Calculated properties

Mo4NiC2 (space group I4/mmm, no. 139) by r2SCAN => volume 12.0 Å³/atom
SrZr4N6 (space group P2/m, no. 10) by r2SCANh => formation energy -1.76 eV/atom
B15PN16 (space group Cmc21, no. 36) by HSE06+D3 => formation energy -1.25 eV/atom
RePt7 (space group Fm-3m, no. 225) by r2SCAN => density 21.14 g/cm³, cohesive energy 5.87 eV/atom, states at Fermi level 1.27 per eV per atom
CsNb2Ir17 (space group P-3m1, no. 164), face: (0 0 1) by r2SCAN => mean surface energy of the equilibrium shape 0.64 J/m², share of the equilibrium shape on its main form of face 77 %, flatness of the equilibrium shape 6.19, elongation of the equilibrium shape 1, sphericity of the equilibrium shape 0.56, formation energy of a 5 nm particle 0.265 eV per atom
CsBaCaH3S (space group I4mm, no. 107) by HSE06 => computed band gap 3.72 eV
Be3Al2Si3As8 (space group P-4, no. 81), gallium-for-silicon substitution (GaSi) by the study of a defect (r2SCAN, against HSE06's band edges) => defect's formation energy in mid-gap, under the growth that favours it -0.52 eV
MnHAsO3 (space group P-31m) by r2SCAN+U+rVV10 => exfoliation energy 12.2 meV/Å², exfoliation energy without the dispersion term 3.8 meV/Å²
ZrNbBi (space group I4/mmm, no. 139) by r2SCAN+rVV10 => bulk modulus 117 GPa
Sc2AlSbS6 (space group R-3) by r2SCAN+rVV10 => volume 21.3 Å³/atom
Mg2CrV6O12 (space group Cc, no. 9) by HSE06 => largest atomic moment 3.01 μB, magnetisation 0.00 T
NiTiTeO6 (space group P312, no. 149) by HSE06 => computed least direct gap 4.17 eV, density 5.58 g/cm³, energy above competing phases 63 meV/atom
TlGa2(BO3)3 (space group P-62c, no. 190) by r2SCAN+rVV10 => density-of-states mass of the electrons 0.84 mₑ, density-of-states mass of the holes 10.61 mₑ, electrons' least distance to the next band, among the states near their edge 0.00 eV, electron mass in the lightest direction 0.55 mₑ, electron mass in the heaviest direction 2.51 mₑ, distance from the electrons' edge to the other spin's 0.00 eV
FeNiBeSi (space group F-43m, no. 216) by r2SCAN => net magnetic moment 0.00 μB/atom
Sc3Mn4Fe14In4Sn14 (space group Amm2, no. 38) by r2SCAN => bulk modulus 100 GPa
Zr3In2C2Bi2 (space group R-3m, no. 166) by r2SCAN => density 7.99 g/cm³, energy above competing phases 59 meV/atom, cohesive energy 5.21 eV/atom, states at Fermi level 0.37 per eV per atom
HfVO4 (space group C2/m, no. 12) by r2SCAN => volume 12.4 Å³/atom
MgTiN2 (space group Fdd2) by r2SCAN => density 4.25 g/cm³, energy above competing phases 35 meV/atom, cohesive energy 5.52 eV/atom
SrTe2O7 (space group P2/c, no. 13) by HSE06 => computed band gap 3.49 eV
TiZnGa2(001) (space group Pmma, no. 51) by r2SCAN => work function 4.06 eV
Cu2ZnSiTe4(010) (space group Pc, no. 7) by r2SCAN => ionization energy 4.81 eV
NaTeO3 (space group P21/c, no. 14) by r2SCAN+rVV10 => shear modulus 75 GPa, Young's modulus 187 GPa
BaPbTe2 (space group Fd-3m), K on Ba's site by r2SCAN, against HSE06's band edges => defect's donor level, below the conduction-band bottom 2.32 eV, defect's acceptor level, above the valence-band top 0.21 eV, defect's deepest level, from the nearer band edge 0.21 eV
Y3RuO7 (space group C2221, no. 20) by r2SCAN => density 5.61 g/cm³, energy above competing phases -33 meV/atom, cohesive energy 6.54 eV/atom
Pd5Ag4Al (space group Cmmm) by r2SCAN => net magnetic moment 0.00 μB/atom
Sn2GeO6(10-2) (space group P21/c, no. 14) by r2SCAN => surface energy 1.34 J/m2
SrCa(CO3)2 (space group R-3) by PBEsol ΔSCF, scaled to measurement (remark: in a strongly distorted host) => estimated energy of Ce³⁺'s lowest 4f-5d absorption 3.84 eV
Ba2Ti3VAs4O2 (space group Cmmm, no. 65) by r2SCAN => density 5.56 g/cm³, energy above competing phases -5 meV/atom, cohesive energy 5.08 eV/atom, states at Fermi level 0.12 per eV per atom
Sc2Mg13Si (space group P21/m) by r2SCAN => density 1.99 g/cm³, cohesive energy 2.27 eV/atom, states at Fermi level 0.431 per eV per atom
stannite CuZn2GaSe4 (space group I-42m) by HSE06 => computed least direct gap 1.76 eV, computed band gap with spin-orbit coupling 1.68 eV, density 5.31 g/cm³, energy above competing phases 3 meV/atom
MgAlSbTe (space group Pmn21, no. 31) by HSE06 => computed band gap 2.33 eV
Co2NiCuAl6(11-20) (space group P3m1, no. 156), slab: large by r2SCAN => adsorption energy of CH3 by r2SCAN 0.18 eV